Calculated properties

Compound & Symmetry & System & Method & Mean atomic volume [Å³/atom] & measured \\
\hline
trigonal Zn3Hg3SeTe5 & P3m1 & +0.5% (0001) biaxial strain & r²SCAN & 31 & - \\
trigonal elemental selenium & P3221 & +1.6% (0001) biaxial strain & PBE+D3(BJ) & 25 & unstrained Se (P3221): volume = 27.10 Å³/atom (diffraction) \\
T-lanthanum copper oxide & I4/mmm & +2.4% (110) biaxial strain & GGA-PBE & 14 & unstrained La2CuO4 (Cmce): volume = 13.58 Å³/atom (diffraction) \\
trigonal Ga2BiLaO6 & P-3m1 & - & GGA-PBE & 14 & - \\
tetragonal potassium hexabromostannate(IV) & - & -1.2% (001) biaxial strain & MACE-MPA-0 (machine-learned potential) & 36 & - \\
monoclinic Ti2HfN3 & C2/m & C2/m atomic arrangement & GGA-PBE & 10 & - \\
stannite copper cadmium tin sulphide & I-42m & - & GGA-PBEsol & 21 & - \\
monoclinic ordered ZnSi0.5Ge0.5N2 & Pc & +1% (001) biaxial strain & GGA-PBEsol & 11 & - \\
cubic Ni2RuGe & Fm-3m & - & GGA-PBE & 13 & - \\
trigonal Zn5Cd2CaO8 & P3m1 & - & SevenNet-0 (machine-learned potential) & 14 & - \\
cubic Zn3Hf & Pm-3m & - & RPBE & 17 & - \\
cubic ordered Hf0.5Zr0.5Mo2 & F-43m & under 15 GPa pressure & r2SCAN+D3(BJ)-ATM+SOC & 17 & - \\
tetragonal SnCO4 & I-4 & -1.2% (001) biaxial strain & PET-OMAD-S (machine-learned potential) & 12 & - \\
cubic W2CsO6 & Fd-3m & - & GGA-PBEsol & 15 & - \\
trigonal ordered TlGaS0.25Se1.75 & P3m1 & - & r2SCAN+D3(BJ) & 27 & - \\
rhombohedral Pb2F3Cl & R3m & - & GGA-PBE & 22 & - \\